crystal & symmetry & system & method & result & experiment \\
\hline
Ca$_2$SnF$_8$ & No. 12 & +2.25% shear, axes [010] and [001] & MACE-MPA-0 (machine-learned potential) & energy relative to the unstrained cell 0.359 meV/atom; shear stress 0.348 GPa & - \\
AgAlSSe & No. 24 & - & SG4 & electron effective mass 0.17 m_e & - \\
Cs$_2$MgCdP$_2$ & No. 115 & - & PET-MAD-S 1.6 (machine-learned potential) & volume 29.2 Å³/atom & - \\
Na$_3$WO$_3$F$_3$ & No. 146 & -1.2% [0001] uniaxial strain & PBEsol & calculated band gap 4.55 eV & - \\
NaLi$_2$Fe$_3$O$_6$ & No. 12 & - & PBEsol+DMFT & largest lasting moment of a d shell in the paramagnet 4.720 μB; largest instantaneous moment of a d shell 4.745 μB & - \\
Ba2PtH4 & I4/mmm & - & PET-OMat-S (machine-learned potential) & volume 17.9 Å³/atom & - \\
t-zirconium oxide & - & - & vdW-DF2 & calculated smallest direct gap 4.055 eV & ZrO2 (tetragonal, P42/nmc): smallest direct gap = 5.87 eV (film, nanostructure, 5 nm layers in Al2O3 nanolaminate, Al2O3 absorption subtracted, optical transmission and reflection) \\
β-strontium disilicide & - & - & TPSS & density of states within about 0.2 eV of the Fermi level 0.299 states/eV per atom & - \\
Y3Lu3Al2O2 & Fmmm & - & MACE-MPA-0 (machine-learned potential) & elastic Debye temperature 332.7 K & - \\
Y$_4$S$_2$TeSeH$_4$ & No. 12 & at the lattice parameters of La$_4$S$_2$TeSeH$_4$ & WC & calculated band gap 1.61 eV & - \\
BaZrO3 & I4/mcm & - & HSE06 & volume 14.7 Å³/atom & BaZrO3 (Pm-3m): volume = 14.73 Å³/atom (diffraction) \\
Cd$_4$HgZnTe$_6$ & No. 156 & - & HSE06 & formation energy -0.54 eV/atom & - \\